{"formula": "NaOsAlH₆", "sg": "P312", "xc": "HSE06", "calculated band gap [eV]": 3.51}
{"formula": "Ba₂HgWO₆", "sg": "I4/m", "xc": "HSE06", "calculated band gap [eV]": 3.41}
{"formula": "CsMgBr3", "sg": "Pm-3m", "xc": "HSE06", "calculated band gap [eV]": 3.80}
{"formula": "Li5PSe4Cl2", "sg": "Amm2", "xc": "DD-r2SCANH with spin-orbit coupling", "calculated band gap [eV]": 3.41}
{"formula": "CsSCN", "sg": "Pnma", "xc": "HSE06", "calculated band gap [eV]": 5.52}
{"formula": "AgLuS2", "sg": "P3m1", "xc": "r2SCAN+rVV10", "calculated band gap [eV]": 2.46}
{"formula": "Tl3BS3", "sg": "P21/m", "xc": "r²SCAN", "calculated band gap [eV]": 1.51}
{"formula": "CaGa₂GeO₆", "sg": "P2₁/c", "xc": "DD-r2SCANH with spin-orbit coupling", "calculated band gap [eV]": 5.98}
{"formula": "CsSeCN", "sg": "Pnma", "xc": "HSE06", "calculated band gap [eV]": 4.93}
{"formula": "Tc₃Pt₄B₂", "sg": "R3̄m", "xc": "PBEsol", "calculated band gap [eV]": 0.00}
{"formula": "zeta-V₂O₅", "xc": "r2SCAN+rVV10", "calculated band gap [eV]": 1.72, "lab value": "V2O5 (Pmmn): optical gap = 2.31 eV (powder, diffuse reflectance)"}
{"formula": "ThTiO4", "sg": "I41/amd", "xc": "HSE06", "calculated band gap [eV]": 5.50}
{"formula": "ordered VGa₀.₇₅Al₂.₂₅", "sg": "Pmm2", "xc": "r²SCAN", "calculated band gap [eV]": 0.00}
{"formula": "LiTi₃N₄", "sg": "Cmmm", "xc": "r²SCAN", "calculated band gap [eV]": 0.00}
{"formula": "TmMgZn₄", "sg": "F4̄3m", "xc": "r²SCAN", "remark": "4f levels left out", "calculated band gap [eV]": 0.00}
{"formula": "tsumoite (BiTe)", "xc": "HSE06", "calculated band gap [eV]": 0.00}